Simulation summary

formula; symmetry; case; functional; remark; volume [Å³ per atom]; experiment
ZrCo6Ge3Si3; P-6m2; +1% biaxial strain in the (0001) plane; GGA-PBEsol; -; 12; -
NiCu₂Al; Cmmm; -3% (010) biaxial strain; PET-OMat-S (machine-learned potential); -; 12; -
Fe₃SeTe₂; P4mm; [100] axis strained uniaxially by -1.5%; PBE+D3(BJ); -; 19; -
CdMgS₂; P3m1; -; PET-OMat-S (machine-learned potential); -; 25; -
W3MoS2Se6; Pm; +4.5% uniaxial strain along [010]; optB88-vdW; -; 21; -
LuNi₂B₂C; I4/mmm; -1% (110) biaxial strain; r2SCAN meta-GGA; -; 10; -
CaAl₂; P6/mmm; input structure in space group P3̄m1; vdW-DF-cx; -; 22; CaAl2 (Fd-3m): volume 21.49 Å³/atom (diffraction)
YGe₃; Cmcm; -; r2SCAN meta-GGA; -; 21; -
Mn₃TeO₆; R3̄; -2.25% (112̄0) biaxial strain; GGA-PBEsol; not the ground state; 12; unstrained Mn3TeO6 (R-3): volume 12.11 Å³/atom (293 K, diffraction)
Hf₂CO; R3̄m; -; GGA-PBE; -; 12; -
MnFePtNi9; P4mm; -; GGA-PBEsol; -; 11; -
TaVTe₈; P422; -; SevenNet-l3i5 (machine-learned potential); -; 31; -